Compound & Space group & System & experiment & Theory & Remark & Result \\
\hline
gaseous W(O)Et2 & - & name: diethyloxotungsten & - & ωB97M-V//ωB97X-D3(BJ) & not checked against measurements; a ground state's spin is unsure & adiabatic ionization energy (rearranged cation) 6.46 eV \\
4H-SiC & P63mc & Ti on Si's site, 4H polytype, charge -1, spin 1/2, on the quasi-cubic site of Si, about C1 symmetry & - & DD-PBE0 on HSE06 geometries & not fully relaxed; sensitive to the k-mesh & spin population summed over all C atoms 0.10 electrons; spin population summed over all Si atoms 0.15 electrons; spin population summed over all Ti atoms 0.76 electrons \\
CH$_{3}$CH(CH)NC(CH$_{3}$)NCH(CH)CH$_{3}$ adsorbed on the Co(0001) surface & - & - & - & rev-vdW-DF2 & this method missed its lab check & ΔE$_{f}$ (vs. CH$_{4}$(g), NH$_{3}$(g), H$_{2}$(g)) 7.04 eV \\
gas-phase reaction MoCl(NH2)4 → MoCl(NH2)3 + NH2 & - & - & - & a collision-limit estimate on ωB97M(2)//PBE0-D3(BJ) & not checked against measurements; a ground state's spin is unsure & upper-bound log10 k(p→∞) at 200 °C, with k in s⁻¹ -11.0; upper-bound log10 k(p→∞) at 300 °C, with k in s⁻¹ -5.8; upper-bound log10 k(p→∞) at 400 °C, with k in s⁻¹ -2.2 \\
ZrSi (zirconium monosilicide) & Cmcm, No. 63 & randomly located silicon vacancy defects (V_Si), 12% of Si sites, equivalent to 6.2 per 100 total lattice sites & - & DFT-PBEsol & - & RMS atomic displacement from lattice sites 0.05 Å; largest principal strain against the perfect crystal at equal volume (in any cell, uncertain by up to 2 points) 0.7 % \\
Σ67 (337)[1-10] symmetric tilt grain boundary in fcc Ir & - & - & - & PBEsol + SOC + Landauer transport & the same calculation in r2SCAN missed its lab check & area-normalized resistance 0.626 fΩ m²; electron reflection coefficient R (mean) 54.6 %; Landauer–Büttiker conductance per unit area 0.8721 ×10¹⁵ S/m² \\
aqueous cleavage of the Si-O bond of Si(OH)-O at a corner of the prism Si6O9, on the edge between its two triangles, whose other corners bear H (a cluster model of SiO2) by H3PO4 & - & 3 extra explicit H2O, [etchant] = 1 M, associative alternative to the lowest pathway found & - & r2SCAN-D4/SMD//B3LYP-D4 & this method missed its lab check & activation free energy at 25 °C (largest rise from the reactants or any earlier minimum) 81.7 kJ/mol \\
aluminum–ligand bond scission Al(CH3CH(CH2)CH3)Cl2* → AlCl2* + CH3CH(CH2)CH3* on Al/Ni-terminated NiAl(110) & - & - & - & harmonic transition-state theory on rev-vdW-DF2 & this method missed its lab check on barriers & base-10 logarithm of the forward reaction rate constant in s⁻¹ at 200 °C 5.1; base-10 logarithm of the forward reaction rate constant in s⁻¹ at 300 °C 6.5; base-10 logarithm of the forward reaction rate constant in s⁻¹ at 400 °C 7.4; log₁₀(k_−1/s⁻¹), reverse step, per site with θ = 1 for each reacting adsorbate, T = 300 °C 10.5; log10 of the reactive sticking probability at 300 °C 0.0 \\
amorphous In-Ga-Zn-O (In:Ga:Zn = 5:1:6) & - & O atom (bonded to 3 In and 1 Ga; 3.94 Å from the defect) at interstitial H (charge +1; as a hydroxyl; nearest metals Zn at 2.2 Å, Zn at 2.5 Å, In at 2.6 Å, In at 2.7 Å and Ga at 2.9 Å) & - & HSE06 on r2SCAN geometries & such values missed their lab check; a learned potential made the glass & ¹⁷O quadrupolar coupling constant C_Q 2.00 MHz \\
gas-phase ion-pair formation e⁻ + Mo(NtBu)2Cl2 → Mo(NtBu)Cl2⁻ + NtBu⁺ (rearranged) + e⁻ & - & - & - & B2GP-PLYP-D3(BJ)//ωB97X-D3(BJ) & not checked against measurements; a ground state's spin is unsure & 0 K thermochemical threshold energy 9.60 eV \\
RuCl2(CO)3 + Si2H6 → Ru(SiH3)Cl(CO)3 + SiH3Cl silylation transition state in the gas phase & - & via the spin-singlet route & - & ωB97X-D3(BJ) & - & unsigned imaginary frequency ν$_{i}$ 153 1/cm; Ru–Si bond length (additional bond between the reactants) 2.78 Å; order of the additional ruthenium-silicon bond between the two reacting species from Mayer analysis 0.33; sum of Hirshfeld charges on the atoms of the first reactant 0.08 e \\
PCl$_{3}$ adsorbate on the (101) surface of α-cristobalite SiO$_{2}$ with a single silanol coverage of 4.9 per nm² & - & not dissociated, surface concentration 0.61E14 cm-2 & - & rev-vdW-DF2//r2SCAN+rVV10 & the same calculation in r2SCAN+rVV10 missed its lab check & adsorption energy (negative if bound) -0.41 eV \\
gaseous TiF4(SMe2) & - & name: (dimethyl sulfide)tetrafluorotitanium & - & ωB97X-D3(BJ) & - & length of the shortest bond between central Ti and ligand F 1.760 Å; longest center-to-ligand Ti–F distance 1.770 Å; d(Ti–S) 2.673 Å; smallest ∠(F–Ti–F) 99 deg; widest F–Ti–F angle 120 deg; smallest F–Ti–S bond angle 80 deg \\
wurtzite-type AlN with scandium substituted on 25% of the cation sites & - & (0001)-oriented film at -2% epitaxial strain, biaxial, one Al$_{36}$Sc$_{12}$N$_{48}$ special quasirandom structure, uniform switching through the hexagonal layered (h-BN-type) phase & - & DFT (r2SCAN) & - & switched charge density along c divided by two (P$_{s}$) 128.7 μC cm⁻² \\
clean Si(111)-2×2 with adatoms & - & reaction SiH3Cl(g) → SiH2Cl* + H* (dissociative adsorption; SiH2Cl goes to the Si rest atom and H to the Si adatom) at an adatom and the nearest rest atom (bare Si and bare Si), 1.54 nm² cell & - & transition-state theory on r2SCAN+rVV10 & this method missed its lab check on barriers & log10(r/s⁻¹) per free site from the gas at 1 Torr and 400 °C 0.4; log10(r/s⁻¹) per free site from the gas at 1 Torr and 600 °C 0.8; log10(r/s⁻¹) per free site from the gas at 1 Torr and 800 °C 1.1; log10(r/s⁻¹) per free site from the gas at 1 Torr and 1000 °C 1.3; log10 surface reaction rate constant (s⁻¹, from the adsorbed state, 400 °C) 7.6; log10 surface reaction rate constant (s⁻¹, from the adsorbed state, 600 °C) 8.4 \\
rock salt AlN with Mg on 25% of the cation sites and Ta on 12.5% of the cation sites & - & stress-free, one quasi-random Al30Mg12Ta6N48 cell & - & r2SCAN+rVV10 & the same calculation in HSE06 missed its lab check & calculated E$_{gap}$ (counting any defect levels) 1.63 eV \\
clean (110) surface of tungsten & - & reaction HfCp2Me2 → Hf(C5H5)2Me* + Me* (HfCp2Me2 = bis(cyclopentadienyl)dimethylhafnium) at a full inhibitor layer of acetylacetone (enol) (bound by Hacac → C5H7O2* + ½ H2; 2.7 per nm²), A = 1.48 nm², P = 10 Pa & - & transition-state theory on optB88-vdW//r2SCAN+rVV10 & not checked against measurements; a product has no bond to the surface, and might desorb; from a constrained structure, not a true saddle; other bonds change too; the inhibitors move aside, over an unknown barrier; with estimated vibrations & base-10 logarithm of the per-site net rate in s⁻¹ at 150 °C, assuming no competing reactions -22.1; base-10 logarithm of the per-site net rate in s⁻¹ at 250 °C, assuming no competing reactions -18.7; base-10 logarithm of the per-site net rate in s⁻¹ at 350 °C, assuming no competing reactions -16.5 \\
V_O near the m-HfO$_{2}$(001)/a-SiO$_{2}$ interface & - & within a-SiO$_{2}$, 6.2 Å beyond interface 2, first shell of 2 Si & - & hybrid DFT (HSE06) & one site in one model & total spin moment in charge state +2 0.00 Bohr magnetons; shortest Si-Si distance across the vacancy in charge state +2 4.41 Å \\
CaNi2Si2 & I4/mmm & - & a = 3.987, c = 9.672 Å (diffraction) & RPBE & - & cell parameter a 4.0336 Å; lattice parameter c 9.7532 Å \\
BaCd2 & Imma & r2SCAN structure, axes a < b < c & - & r2SCAN + SOC & - & G/A (ballistic) across (001) 0.225 ×10¹⁵ S/m²; G/A (ballistic) across (100) 0.260 ×10¹⁵ S/m²; G/A (ballistic) across (010) 0.216 ×10¹⁵ S/m²; G/A (ballistic) across (110) 0.256 ×10¹⁵ S/m²; G/A (ballistic) across (101) 0.250 ×10¹⁵ S/m²; G/A (ballistic) across (011) 0.231 ×10¹⁵ S/m² \\
Ru(0001) with an adlayer of O atoms & - & in-plane cell area 1.02 nm² & - & harmonic free energies on RPBE//rev-vdW-DF2 & rough, and ignores reactions; a lower bound, as no denser layer was counted & thermodynamic equilibrium coverage (T = 200 °C, p = 10 Pa O$_{2}$) 15.7 per nm² \\
H_O in a-InGaZnO$_{4}$ (cooling rate 3 K/ps) & - & site mean, E$_{F}$ set to the CBM, μ values = ½E(O$_{2}$) and ½E(H$_{2}$) & - & DD-PBE0 & a learned potential made the glass; not checked against measurements & energy required to form the defect in charge state +1 3.55 eV \\
vacant O site near the interface of the HfO$_{2}$/SiO$_{2}$ stack on the (001) face of Si & - & in a-HfO$_{2}$, 4.5 Å from interface 2, the first SiO$_{2}$–HfO$_{2}$ interface, 3-fold Hf-coordinated site & - & DFT (r2SCAN) & one site in one model; shallow levels aren't counted; a lower structure may be missing & stable defect charge state q from VBM to CBM of Si 2 e \\
Co at the Σ9 (221)[1$\bar{1}$0] symmetric tilt grain boundary in fcc Cu & - & dopant on Cu site, 5.21 dopant atoms/nm² & - & r2SCAN + Landauer transport & this method missed its lab check on pure metals' clean boundaries; the solute hardly binds there; the solute's site lies off the boundary plane; what a magnetic solute adds depends strongly on the functional & specific resistance for spin-up electrons 0.524 fΩ m²; spin-down resistance-area product 1.19 fΩ m² \\